First-principles data

[LDA] Pb4Se3S, sheet (remark: doubtful: it includes the strain energy of another functional's geometry): enthalpy of mixing from the two-dimensional end members PbSe and PbS of the same structure type = 7.433 meV per atom
[r²SCAN] Hf₂CSn MAX phase (remark: doubtful): DOS near E_F (about ±0.4 eV) = 0.345 states/eV per atom
[PBEsol] ordered Cs₀.₅K₀.₅Cl [P2₁/m, #11], neutral cesium on the potassium site, simulation box of 32 atoms: average outward displacement of the defect's nearest neighbors = 0.167 Å, max. displacement of host atoms = 0.237 Å
[SCAN] ordered MoS₁.₅Se₀.₅ [P3̄m1, #164], phosphorus at the sulfur position (site 1 of 3), 1 out of 18: calculated largest gap near E_F = 0.252 eV, calculated energy gap between occupied and unoccupied states = 0.000 eV [measured: MoS1.5Se0.5 (alloy, P63/mmc): optical gap 1.79 eV (1 layer, photoluminescence)]
[revTPSS] 1T-SnSSe, 2D sheet, 2-layer stack: hole conductivity effective mass (directional harmonic mean) = 0.412 m₀
[PBEsol] ordered Mg₀.₄Zn₀.₆O [Imm2, #44], neutral missing zinc atom (site 1 of 2), 30 atoms per supercell, pure elements as reference: ΔE_f = 6.1 eV
[PBEsol] PdPtSbSn [P3m1, #156], (112̄0) surface plane, 6.2 Å thin film: work function = 4.5 eV
[PBEsol] ordered Mg₀.₅Zn₀.₅O [P3m1, #156], (112̄0) surface plane, 4.9 Å thin film: specific surface energy = 1.3 J m⁻²